Computed values

Crystal; Space group; Case; Method; Remark; Result; experimental value
BiSbTe₃; P2/m; -; r2SCAN+rVV10; -; "exfoliation energy 19.5 meV Å⁻²; layer exfoliation energy (ΔE_exf) 63 meV per atom; ionization potential of the 2D sheet 5.32 eV"; -
cubic yttrium oxide; -; yttrium-site zirconium neighboring the yttrium vacancy; r2SCAN meta-GGA; -; "metastable E(1−/0) - E_VBM 0.51 eV; metastable E(2−/1−) - E_VBM 0.69 eV"; -
La₃SbSe₆(1 1 1); Cmc2₁; top layer La, then Se, from the bulk band edges; HSE06 hybrid DFT; -; CBM depth below vacuum 3.49 eV; -
monoclinic copper(II) fluoride; -; -; r2SCAN meta-GGA; -; V/N 11.5 Å3/atom; volume 11.57 Å³/atom (diffraction)
Heusler AlHfPd₂; Fm3̄m; Al–Pd antisite pair, charge: 0; r2SCAN meta-GGA; -; energy cost of swapping two nearby atoms 1.24 eV; -
calcium cyanamide; R3̄m; calcium-site lithium, under the most favorable growth conditions for the defect; r2SCAN with HSE06 band edges; further charges may be stable; ΔH_f (E_F = E_VBM + E_g/2) 1.39 eV; -
Bi₅HfLa₃; P6₃/mcm; neutral lanthanum vacancy, under lanthanum-rich conditions; r2SCAN+rVV10; -; unrelaxed defect formation energy 3.90 eV; -
Hf₃O₈Sr₂; C2/m; strontium vacancy, under the most favorable growth conditions for the defect; r2SCAN with HSE06 band edges; -; ΔH_f (E_F = E_VBM + E_g/2) 1.52 eV; -
chalcopyrite GaAs₀.₅P₀.₅; I4̄2d; gallium-site chromium; r2SCAN with HSE06 band edges; -; "E(0/1+) - E_VBM 0.40 eV; E_CBM - E(0/1+) 1.65 eV; E(1−/0) - E_VBM 1.01 eV; E_CBM - E(1−/0) 1.04 eV; E(2−/1−) - E_VBM 1.74 eV; E_CBM - E(2−/1−) 0.31 eV"; -
Au₃CaGa(1 1 0); Pa3̄; top layer half a layer of Ca₂Ga₂, then Au; r2SCAN meta-GGA; -; work function 3.52 eV; -
PbₓCa₁₋ₓTe (x = 0.743); Fm3̄m; random solid solution; r2SCAN+rVV10; -; enthalpy of formation -0.85 eV per atom; -
Au₃O₆Sc; P1̄; scandium vacancy; HSE06 hybrid DFT; further charges may be stable; "E(3−/2−) - E_VBM 1.42 eV; E_CBM - E(3−/2−) 1.11 eV"; -
Ba₂O₉P₂Te; P1̄; barium antisite on the tellurium site; DD-RSH-CAM; -; "E(2−/1−) - E_VBM 2.84 eV; E_CBM - E(2−/1−) 4.25 eV"; -
LuV0.75Ni0.25O3; Pnma; random alloy; r2SCAN+U; -; "site-averaged size of the atomic-sphere spin moment on vanadium 1.28 Bohr magnetons; site-averaged size of the atomic-sphere spin moment on nickel 1.67 Bohr magnetons"; -
Zr2N; P42/mnm; -; r2SCAN meta-GGA; -; d_NN(Zr–N) 2.27 Å; -
Ni₂O₄Zn(0 0 1); I4₁/a; top layer Zn, then 2 O and, on the other side, top layer 2 O, then 2 Ni; r2SCAN meta-GGA; -; "mean specific surface energy 1.31 J/m2; average isotropic surface stress (positive = tensile) 2.8 N/m"; -
BaO₈P₂Si(1 0 0); C2/m; top layer O, then O; r2SCAN meta-GGA; -; O surface-atom displacement along the outward normal, referenced to the slab center 0.10 Å; -
Ca₂P₂S₆; P2₁/c; sulfur-site arsenic, Wyck. 4e, frac. coords [0.27, 0.69, 0.95]; r2SCAN with HSE06 band edges; -; "ZPL of the conduction-band-to-defect transition (initial charge state 0) 2.40 eV; E_rel (e⁻ capture at q = 0) 0.60 eV; average vibrational quantum for electron capture by a centre of charge 0 34 meV; lower bound on the Huang–Rhys factor S for electron capture in charge state 0 17.5; configuration-coordinate crossing-point barrier for electron capture by the 0 charge state 1.35 eV; peak emission energy E_em for electron capture at charge 0 (if radiative) 1.80 eV"; -
C₃H₉Cl₃MnN₂O₂(1 0 0); Pca2₁; top layer H, then H; r2SCAN+U+rVV10; -; H surface-atom displacement along the outward normal, referenced to the slab center -0.29 Å; -
GdCOB; Cm; neutral boron vacancy, 2a position, fractional coordinates 0.73, 0, 0.37, boron-rich environment; r2SCAN meta-GGA; -; "unrelaxed defect formation energy 11.17 eV; net magnetic moment change Δμ 1 Bohr magnetons"; -
Mg₂OSe; Pmmn; hole self-trapping; r2SCAN meta-GGA; -; "trapping energy E_trap 0.01 eV; level position above the VBM 1.08 eV; lattice deformation energy 1.07 eV"; -
CdAlSbTe; R3m; interstitial H; r2SCAN+rVV10 with HSE06 band edges; -; "E(1−/1+) - E_VBM 0.87 eV; E_CBM - E(1−/1+) 0.91 eV"; -
SrₓCa₁₋ₓTa₂O₆ (x = 0.667); Pnma; random solid solution; HSE06 hybrid DFT; -; calculated bandgap 4.96 eV; -
InLa₁₄Mg; P4/mmm; -; r2SCAN meta-GGA; -; enthalpy of formation -0.10 eV per atom; -